| Crystal | Space group | System | Theory | Computed energy band gap [eV] | experiment |
|---|---|---|---|---|---|
| Bi₃Br₂NaO₄(110) surface | No. 38 | 7.8 Å thick layer | r2SCAN | 2.73 | - |
| CuGaOS | P21/c | (001) surface, 14.7 Å film | HSE06 | 1.85 | - |
| TaAlN2 | P3m1 | (11-20) surface, 4.7 Å film | PBEsol | 0.00 | - |
| MgS₂SeTeZn₃ | No. 6 | - | PBEsol+D3(BJ) | 1.10 | - |
| ZnCdSn₆Te₈ (zinc cadmium tin telluride) | No. 139 | - | r2SCAN | 0.00 | - |
| Cd₅SeTe₄(010) surface | No. 44 | 11.3 Å thick layer | r2SCAN | 1.57 | bulk Cd5SeTe4 (alloy, F-43m): band gap 1.43 eV (photoluminescence) |
| NbW₂Mo₈ intermetallic | No. 12 | - | r2SCAN | 0.00 | - |
| Hf3Zr2C5 | I4/mmm | - | vdW-DF3-opt1 | 0.00 | - |